Calculated properties

r2SCAN meta-GGA run on Sc2YS in R-3m finished: single-crystal elastic constant C13 = 31.22 GPa, single-crystal elastic constant C33 = 135.3 GPa, single-crystal elastic constant C44 = 17.35 GPa, Voigt-Reuss-Hill Poisson ratio ν_VRH = 0.307, isotropic aggregate V_P = 5.153 km/s, polycrystalline transverse sound velocity = 2.719 km/s
MACE-MPA-0 (machine-learned potential) run on VTi5ZrN7 in R3m, no. 160 finished: atomic volume = 9.8 Å³ per atom
DFT (PBEsol) run on Pt3Si in Pm-3m, no. 221 finished: N(E) within ~0.2 eV of E_F = 0.366 states/eV per atom, mean Fermi velocity ⟨v_F⟩ = 3.313 10⁵ m/s, VRH shear modulus G = 69.97 GPa, modulus of elasticity (Hill average) = 192.7 GPa, single-crystal elastic constant C11 = 340.3 GPa, single-crystal elastic constant C12 = 222.5 GPa
r2SCAN meta-GGA run on NbW in Cmmm, no. 65 finished: N(E) within ~0.2 eV of E_F = 0.668 states/eV per atom, mean Fermi velocity ⟨v_F⟩ = 7.091 10⁵ m/s
HSE06 hybrid DFT run on MgPbS2 in Pmc2_1, no. 26, lattice fixed to that of MgHgS2 finished: calculated E_g^dir = 1.601 eV
SevenNet-l3i5 (machine-learned potential) run on Co6Al5Si in Cmmm finished: VRH shear modulus G = 75.18 GPa, modulus of elasticity (Hill average) = 198.6 GPa, Voigt-Reuss-Hill Poisson ratio ν_VRH = 0.321, isotropic aggregate V_P = 6.759 km/s, polycrystalline transverse sound velocity = 3.470 km/s, elastic Debye temperature θ_D = 513.4 K
LAK run on CsSr2BiO5 in Immm, no. 71 finished: E_form = -2.14 eV atom⁻¹
HSE06 hybrid DFT run on LaAgIn5 in P4/mmm, -2.25% biaxial strain in the (001) plane finished: atomic volume = 25.4 Å³ per atom
DFT (PBEsol) run on Ti3In in P4/mmm, no. 123 finished: atomic volume = 17.6 Å³ per atom
r²SCAN+SOC run on Nb2WSe6 in C2/m, no. 12 (remark: doubtful: it includes the strain energy of another functional's geometry) finished: E_form = -0.78 eV atom⁻¹
vdW-DF2 run on SrSiS3 in Pm-3m, no. 221 finished: Voigt-Reuss-Hill Poisson ratio ν_VRH = 0.261, isotropic aggregate V_P = 5.528 km/s, polycrystalline transverse sound velocity = 3.145 km/s, elastic Debye temperature θ_D = 366.7 K
HSE06 hybrid DFT run on LiTaOsSn in F-43m, no. 216 finished: calculated band gap = 1.23 eV
PET-OMAD-S (machine-learned potential) run on Ge5Si10C in P3m1, no. 156 finished: atomic volume = 19.6 Å³ per atom
WC run on BaMgCu2P2 in P-3m1, no. 164 (remark: doubtful: it includes the strain energy of another functional's geometry) finished: E_form = -0.64 eV atom⁻¹
r2SCAN meta-GGA run on LaZrPd6 in P4/mmm, no. 123, +1.5% strain applied along the [100] axis finished: c lattice constant = 8.188 angstrom, crystallographic density D_x = 10.39 g/cm^3, mean NN distance = 2.824 angstrom, shortest Zr nearest-neighbour distance = 2.791 angstrom, maximum first-shell bond length around zirconium = 2.912 angstrom, average transverse strain = -0.462 %
LAK run on WMo4Si3 in I4/mcm, no. 140, +2.25% [100]/[001] shear strain finished: reflectance R at λ = 589 nm = 50.85 %, index of refraction n for 589 nm light = 3.405, extinction coefficient k at 589 nm = 2.883, index of refraction n for 193 nm light = 2.127, extinction coefficient k at 193 nm = 2.084
DFT (PBEsol) run on NaCrSe2 in P-3m1, at 3 GPa finished: dilatation ΔV/V = -4.934 %
r²SCAN+D3(BJ) run on ordered GaTe0.625Se0.375 in Pm, no. 6, 36% unlike-species pairs, Pm ordering (remark: doubtful) finished: electron effective mass = 0.22 m_0
DFT (PBEsol) run on CuAg3Cd2Ge2S4Se4 in C2 finished: atomic volume = 23.1 Å³ per atom
PET-OMat-S (machine-learned potential) run on PbMgSeTe in P2/m, no. 10 finished: E_form = -0.70 eV atom⁻¹
r2SCAN meta-GGA run on Sn2Hg3Se2Te3 in C2/m finished: atomic volume = 27.8 Å³ per atom
HSE06 hybrid DFT run on MoNi7 in P-6m2, no. 187, -0.5% equibiaxial strain in (0001) finished: N(E) within ~0.2 eV of E_F = 0.550 states/eV per atom, total energy per atom referenced to zero strain = 0.735 meV/atom, ⟨σ_∥⟩ (tension positive) = -2.160 GPa
r2SCAN meta-GGA run on GdMnSi in P4/nmm, -0.5% biaxial strain in the (100) plane finished: magnetic moment = 3.22 μB per atom; vs lab value: unstrained GdMnSi (P4/nmm): saturation moment per atom 1.667 μB (magnetisation)
SCAN run on CsCrTe2 in R3m finished: m_h* (harmonic average over directions) = 0.604 m_0, highest spin moment of any atom = 3.067 μB